Calculated properties

## rhombohedral Sc6MnNi (R3m)
r²SCAN results
magnetic moment: 0.00 μB/atom

## ReCo2Ir (Cmcm)
r²SCAN results
spin-spiral stabilization energy relative to the most stable collinear configuration: 0.0 meV per magnetic atom
spin-spiral rotation angle per unit length: 0 ° per nm
deviation from collinearity of the nearest mutually rotated spins in the spin spiral: 0.00 degrees

## CrAgAl2 (P4/nmm)
r²SCAN results
ΔEf: -0.03 eV atom⁻¹

## La2BiS5 (P21/m)
r2SCAN+rVV10 results
theoretical electronic band gap: 1.50 eV

## trigonal VMn2 (P-3m1)
r²SCAN results
density: 6.38 g/cm3
cohesive energy per atom: 3.85 eV atom⁻¹
N(EF): 0.534 per eV per atom

## monoclinic NaScGe2S6 (C2/c)
r2SCAN+rVV10 results
magnetic moment: 0.00 μB/atom

## orthorhombic BaTi4Cu2 (Cmmm)
PET-OMat, harmonic, on a structure that the potential relaxed and DFT didn't results
lowest Γ-point optical phonon frequency from a machine-learned potential (negative if imaginary): 6 1/cm
maximum phonon frequency at Γ from a machine-learned interatomic potential (no NAC): 288 1/cm
lowest phonon frequency at cell-doubling wavevectors from a machine-learning potential (negative if imaginary): 2 1/cm
MLIP minimum phonon frequency ω_min (negative if imaginary, otherwise 0): 0 1/cm
maximum phonon frequency (machine-learning potential): 288 1/cm
⟨ωph⟩ (ML potential): 162 1/cm

## AlVO4 (Cmcm), (010) surface
r²SCAN results
E_surf: 0.70 J m-2

## triclinic LaW2As5 (P-1)
r2SCAN+rVV10 results
ΔEf: -0.45 eV atom⁻¹

## tetragonal niobium dioxyfluoride (P4_2/m)
DD-RSH-CAM with spin-orbit coupling results
theoretical bandgap difference (lowest direct − fundamental, DD-RSH-CAM): 0.03 eV

## orthorhombic Cu2MoO5 (Cmce)
r2SCAN+U results
E(lowest non-altermagnetic order) − E(lowest altermagnetic order): -3.0 meV per magnetic atom

## tetragonal NbVMn6(1 1 1) surface (P4/mmm)
r²SCAN results
E_surf: 1.90 J m-2

## MgMn5Cr(PO4)6 (P1)
r2SCAN+U results
average volume per atom: 12.1 Å3/atom

## ZnAl3O5 (P21/m), no spin
r²SCAN results
ΔEf: -2.89 eV atom⁻¹

## monoclinic yttrium zirconate (Cm)
r²SCAN results
density: 5.49 g/cm3
decomposition energy (negative if stable): 57 meV atom⁻¹
cohesive energy per atom: 7.37 eV atom⁻¹

## monoclinic MnV11N6H2 (Pm)
r²SCAN results
decomposition energy (negative if stable): 44 meV atom⁻¹
N(EF): 0.52 per eV per atom

## orthorhombic tungsten dioxide (Pbcn)
r²SCAN results
average volume per atom: 10.9 Å3/atom
lab value: WO2 (P21/c): volume = 11.09 Å³/atom (diffraction)

## Bi2IrO6 (Pbca)
r2SCAN+rVV10 results
density: 10.35 g/cm3
cohesive energy per atom: 4.42 eV atom⁻¹
N(EF): 0.18 per eV per atom

## orthorhombic gallia (Pbcn)
DD-RSH-CAM with spin-orbit coupling results
theoretical bandgap difference (lowest direct − fundamental, DD-RSH-CAM): 0.15 eV

## orthorhombic LaMgNiN3 (Pmmn)
r²SCAN results
maximum atomic magnetic moment μ_max: 0.70 μ_B
saturation magnetisation μ_0M_s: 0.29 T
modulus of the electron spin polarization P(EF): 89 %
E(lowest non-FM order) − E(FM): 18 meV per magnetic atom

## tetragonal Fe5AlB2(1 1 4) surface (I4/mcm)
r²SCAN results
E_surf: 2.23 J m-2

## monoclinic NiFe2SiO6 (C2/m)
r2SCAN+U results
ΔEf: -1.98 eV atom⁻¹

## monoclinic BaCu3SbO5 (P2/m)
r²SCAN results
magnetic moment: 0.00 μB/atom

## rhombohedral Cu3MoO6 (R3c)
r²SCAN results
average volume per atom: 11.1 Å3/atom

## SnV2O6 (P-31m), double counting: fixed, bands: pbesol, kelvin: 600
PBEsol+DMFT at 600 K with a fixed double counting results
spectral weight on magnetic ions normalised to the total at the poorer edge of the DMFT energy gap, assigned 0 if there is no gap or a broad band sets it: 0.00 %

## triclinic YAgTa2Te6 (P-1)
r2SCAN+rVV10 results
remark: the magnetic order is undecided
maximum atomic magnetic moment μ_max: 0.16 μ_B
saturation magnetisation μ_0M_s: 0.00 T
modulus of the electron spin polarization P(EF): 0.00 %
E(lowest non-FM order) − E(FM): 0.0 meV per magnetic atom

## LuScFe8B2 (P6/mmm)
r²SCAN results
ΔEf: -0.17 eV atom⁻¹

## tetragonal germanium diselenide (P4_2/nmc)
r2SCAN+rVV10 results
magnetic moment: 0.00 μB/atom

## tetragonal HfNbS (P4/nmm)
MS2 results
shear elastic modulus: 60 GPa
elastic modulus: 151 GPa

## CoV3W2Te12 (P3m1)
r²SCAN results
bulk modulus: 28 GPa

## trigonal MgAl2Se4 (P-3m1)
r2SCAN+rVV10 results
shear elastic modulus: 21 GPa
elastic modulus: 52 GPa

## triclinic YBiIrO5 (P-1)
r2SCAN+rVV10 results
ΔEf: -2.01 eV atom⁻¹